Simulation summary

Experimentally, unstrained RuO2 (P42/mnm) has a volume of 10.46 Å³/atom (diffraction). According to GFN1-xTB (tight binding), rutile RuO2 (under biaxial strain of +1.5% in the (110) plane) has a volume per atom of 11 A^3/atom.
At the DFT-PBEsol level, orthorhombic strontium calcium tin oxide (SrCaSnO4) [#26] shows a compression modulus of 119 GPa.
At the SCAN level, Mg3Y3PtSi2 [P-62m] shows a density of states N(E) averaged over approximately EF ± 0.2 eV of 0.357 states/eV per atom.
According to DFT (r2SCAN), tetragonal TiGeAs [#107] has a theoretical energy band gap of 0.0 eV.
At the DFT (r2SCAN) level, hexagonal cadmium cobalt germanide (CdCo3Ge2) [#191] shows a magnetic moment of 0.5 μB/atom.
According to DFT (r2SCAN), monoclinic Sc4AsSb2Bi [#10] (under biaxial strain of -1.2% in the (001) plane) (remark: without LO-TO splitting) has a top zone-centre optical mode of 268 cm-1.
At the PET-MAD-S 1.6 (machine-learned potential) level, orthorhombic tantalum niobium germanide (TaNbGe) [#69] shows a volume per atom of 17 A^3/atom.
According to hybrid DFT (HSE06), MoNi2 [P6/mmm] has a formation energy of 0.1 eV atom⁻¹.
At the hybrid DFT (HSE06) level, half-Heusler CuMgBi [#216] shows a lowest zone-centre optic mode frequency (negative when imaginary) of 139.7 cm-1.
At the DFT (r2SCAN) level, rhombohedral cadmium mercury beryllium telluride (Cd2HgBe2Te5) [#160] shows a CBM effective mass of 0.12 m_e.
According to DFT (r2SCAN), monoclinic cesium barium zinc selenide (Cs2BaZn2Se4) [#12] (remark: doubtful) has a directionally averaged hole effective mass (harmonic mean) of 1.017 m_e.
At the DFT (r2SCAN) level, tetragonal Ga2AlAsSb2 [#119] ([110] axis strained uniaxially by -1%) shows a density of states N(E) averaged over approximately EF ± 0.2 eV of 0.354 states/eV per atom.
According to PET-MAD-S 1.6+D3(BJ) (machine-learned potential), orthorhombic Cl3F [#36] has a formation energy of -0.3 eV atom⁻¹.
According to MACE-MPA-0 (machine-learned potential), trigonal gallium indium nitride (Ga5In3N8) [#156] has a volume per atom of 13 A^3/atom.
According to EAM (force field), orthorhombic intermetallic Pd5Ag3 [#65] has a volume per atom of 15 A^3/atom.
According to DFT (r2SCAN), tetragonal intermetallic Ni2CuSn [#139] (remark: doubtful: two programs disagree under PBEsol) has a basal-plane ρλ of 7.985 10⁻¹⁶ Ω m².